{"formula": "Co2NiSi6", "sg": "P-3m1", "case": "-1.2% isotropic strain within the (0001) plane", "xc": "DFT (PBEsol)", "lattice constant a [Å]": 3.728, "lattice constant c [Å]": 9.277, "density [g/cm³]": 5.133, "mean distance to the nearest neighbour [Å]": 2.278, "shortest distance from Ni to its first shell of neighbours [Å]": 2.301, "longest distance from Ni to its first shell of neighbours [Å]": 2.359}
{"formula": "LaAu", "sg": "Cmcm", "xc": "r2SCAN meta-GGA", "lattice constant a [Å]": 3.985, "lattice constant b [Å]": 11.53, "lattice constant c [Å]": 4.818, "density [g/cm³]": 10.08, "mean distance to the nearest neighbour [Å]": 3.158, "experiment": "a = 3.95, b = 11.2, c = 4.78 Å (on the paper's own axes)"}
{"formula": "ordered In0.5Al0.5N", "sg": "P3m1", "case": "uniaxially strained by +3% along [0001]", "xc": "DFT (PBEsol)", "lattice constant a [Å]": 3.287, "lattice constant c [Å]": 11.17, "density [g/cm³]": 5.397, "mean distance to the nearest neighbour [Å]": 1.988, "shortest distance from N to its first shell of neighbours [Å]": 1.893, "longest distance from N to its first shell of neighbours [Å]": 2.214}
{"formula": "Y2NiTiO6", "sg": "P21/c", "xc": "PBE+U", "lattice constant a [Å]": 5.308, "lattice constant b [Å]": 5.638, "lattice constant c [Å]": 9.272, "β of the conventional cell [°]": 124.2, "experiment": "a = 5.267, b = 5.602 Å (293 K, synchrotron powder XRD, on the paper's own axes)"}
{"formula": "WMoS2Te2", "sg": "P-6m2", "case": "-1.5% uniaxial strain along [1-100]", "xc": "rVV10", "lattice constant a [Å]": 3.356, "lattice constant c [Å]": 13.47, "density [g/cm³]": 7.500, "mean distance to the nearest neighbour [Å]": 2.599, "shortest distance from Te to its first shell of neighbours [Å]": 2.728, "longest distance from Te to its first shell of neighbours [Å]": 2.737}
{"formula": "In2GeSiO7", "sg": "Cm", "case": "-0.8% isotropic strain within the (100) plane", "xc": "DFT (PBEsol)", "lattice constant a [Å]": 6.649, "lattice constant b [Å]": 8.700, "lattice constant c [Å]": 4.810, "density [g/cm³]": 5.393, "mean distance to the nearest neighbour [Å]": 1.760, "shortest distance from Ge to its first shell of neighbours [Å]": 1.744}
{"formula": "MgCd2SSe2", "sg": "Imm2", "case": "-2.4% biaxial strain in the (001) plane", "xc": "DFT (PBE)", "lattice constant a [Å]": 4.158, "lattice constant b [Å]": 12.49, "lattice constant c [Å]": 6.200, "density [g/cm³]": 4.529, "mean distance to the nearest neighbour [Å]": 2.540, "shortest distance from Se to its first shell of neighbours [Å]": 2.583}
{"formula": "Al2Au", "sg": "I4/mcm", "xc": "DFT (PBEsol)", "lattice constant a [Å]": 6.212, "lattice constant c [Å]": 5.341, "density [g/cm³]": 8.087, "mean distance to the nearest neighbour [Å]": 2.647, "shortest distance from Au to its first shell of neighbours [Å]": 2.670, "longest distance from Au to its first shell of neighbours [Å]": 2.716, "experiment": "Al2Au (fcc, Fm-3m): density = 7.71 g/cm³ (X-ray density from lattice constant)"}
{"formula": "Mo4CoNi", "sg": "R-3m", "case": "P = 6 GPa", "xc": "DFT (PBE)", "lattice constant a [Å]": 4.356, "lattice constant c [Å]": 16.48, "density [g/cm³]": 9.226, "mean distance to the nearest neighbour [Å]": 2.298, "shortest distance from Mo to its first shell of neighbours [Å]": 2.272, "longest distance from Mo to its first shell of neighbours [Å]": 2.687}
{"formula": "ordered LaCl1.5Br1.5", "sg": "Pm", "xc": "DFT (PBEsol)", "lattice constant a [Å]": 7.470, "lattice constant b [Å]": 4.376, "lattice constant c [Å]": 7.734, "density [g/cm³]": 4.647, "mean distance to the nearest neighbour [Å]": 2.968, "β of the conventional cell [°]": 118.1}
{"formula": "CdZnSeTe", "sg": "Pmm2", "xc": "DFT-LDA", "lattice constant a [Å]": 4.197, "lattice constant b [Å]": 4.246, "lattice constant c [Å]": 6.003, "density [g/cm³]": 5.965, "mean distance to the nearest neighbour [Å]": 2.526, "shortest distance from Se to its first shell of neighbours [Å]": 2.460}
{"formula": "CsCl-type RuAl", "xc": "r2SCAN meta-GGA", "lattice constant a [Å]": 2.982, "density [g/cm³]": 8.019, "mean distance to the nearest neighbour [Å]": 2.583, "shortest distance from Ru to its first shell of neighbours [Å]": 2.583, "longest distance from Ru to its first shell of neighbours [Å]": 2.583, "experiment": "a = 2.992 Å (diffraction), density = 7.95 g/cm³ (B2)"}
{"formula": "TiWN", "sg": "Cm", "xc": "r2SCAN meta-GGA", "lattice constant a [Å]": 5.121, "lattice constant b [Å]": 8.888, "lattice constant c [Å]": 4.778, "density [g/cm³]": 11.26, "mean distance to the nearest neighbour [Å]": 2.077, "β of the conventional cell [°]": 90.24}
{"formula": "K2TaNbO6", "sg": "Amm2", "xc": "DFT (PBEsol)", "lattice constant a [Å]": 7.960, "lattice constant b [Å]": 5.656, "lattice constant c [Å]": 5.663, "density [g/cm³]": 5.835, "mean distance to the nearest neighbour [Å]": 2.110}
{"formula": "La4Sb3", "sg": "I-43d", "xc": "DFT (PBEsol)", "lattice constant a [Å]": 9.568, "density [g/cm³]": 6.984, "mean distance to the nearest neighbour [Å]": 3.192, "experiment": "a = 9.63 Å (diffraction)"}
{"formula": "Pb3C2Ge", "sg": "Cmc21", "case": "P = 2 GPa", "xc": "DFT (PBEsol)", "lattice constant a [Å]": 3.600, "lattice constant b [Å]": 23.84, "lattice constant c [Å]": 5.917, "density [g/cm³]": 9.393, "mean distance to the nearest neighbour [Å]": 2.346, "shortest distance from C to its first shell of neighbours [Å]": 2.241}
{"formula": "CoPd", "sg": "R-3m", "case": "P = 3 GPa", "xc": "DFT (PBEsol)", "lattice constant a [Å]": 2.626, "lattice constant c [Å]": 12.62, "density [g/cm³]": 10.93, "mean distance to the nearest neighbour [Å]": 2.593, "shortest distance from Pd to its first shell of neighbours [Å]": 2.593, "longest distance from Pd to its first shell of neighbours [Å]": 2.626}
{"formula": "Ir2Cu3Al3", "sg": "P-6m2", "case": "at 4 GPa", "xc": "DFT (PBE)", "lattice constant a [Å]": 4.186, "lattice constant c [Å]": 7.622, "density [g/cm³]": 9.418, "mean distance to the nearest neighbour [Å]": 2.452, "shortest distance from Al to its first shell of neighbours [Å]": 2.417, "longest distance from Al to its first shell of neighbours [Å]": 2.754}
{"formula": "TiNbCuAl5", "sg": "P4/mmm", "xc": "r2SCAN meta-GGA", "lattice constant a [Å]": 3.798, "lattice constant c [Å]": 8.562, "density [g/cm³]": 4.562, "mean distance to the nearest neighbour [Å]": 2.685, "shortest distance from Nb to its first shell of neighbours [Å]": 2.685, "longest distance from Nb to its first shell of neighbours [Å]": 2.907}
{"formula": "NiCoIn", "sg": "P63/mmc", "case": "P = 16 GPa", "xc": "DFT (PBE)", "lattice constant a [Å]": 4.212, "lattice constant c [Å]": 4.999, "density [g/cm³]": 10.05, "mean distance to the nearest neighbour [Å]": 2.454, "shortest distance from In to its first shell of neighbours [Å]": 2.432, "longest distance from In to its first shell of neighbours [Å]": 2.734}
{"formula": "Ca2TiMnO6", "sg": "P4/mmm", "xc": "DFT (PBE)", "remark": "not the ground state", "lattice constant a [Å]": 3.831, "lattice constant c [Å]": 7.607, "density [g/cm³]": 4.150, "mean distance to the nearest neighbour [Å]": 2.044}
{"formula": "TaNbAsP", "sg": "Imm2", "xc": "DFT (PBEsol)", "lattice constant a [Å]": 3.345, "lattice constant b [Å]": 3.405, "lattice constant c [Å]": 11.44, "density [g/cm³]": 9.680, "mean distance to the nearest neighbour [Å]": 2.538, "shortest distance from Nb to its first shell of neighbours [Å]": 2.510}
{"formula": "FePt3", "sg": "P4/mmm", "case": "+2.25% isotropic strain within the (001) plane", "xc": "DFT (PBEsol)", "lattice constant a [Å]": 3.960, "lattice constant c [Å]": 3.723, "density [g/cm³]": 18.23, "mean distance to the nearest neighbour [Å]": 2.718, "shortest distance from Pt to its first shell of neighbours [Å]": 2.718, "longest distance from Pt to its first shell of neighbours [Å]": 2.800, "experiment": "unstrained FePt3 (isoferroplatinum, Pm-3m): density = 18.41 g/cm³ (calculated from X-ray cell)"}
{"formula": "NaTaSO2", "sg": "P4/mmm", "xc": "DFT-LDA", "lattice constant a [Å]": 3.898, "lattice constant c [Å]": 4.914, "density [g/cm³]": 5.961, "mean distance to the nearest neighbour [Å]": 2.212, "shortest distance from Na to its first shell of neighbours [Å]": 2.756, "longest distance from Na to its first shell of neighbours [Å]": 2.756}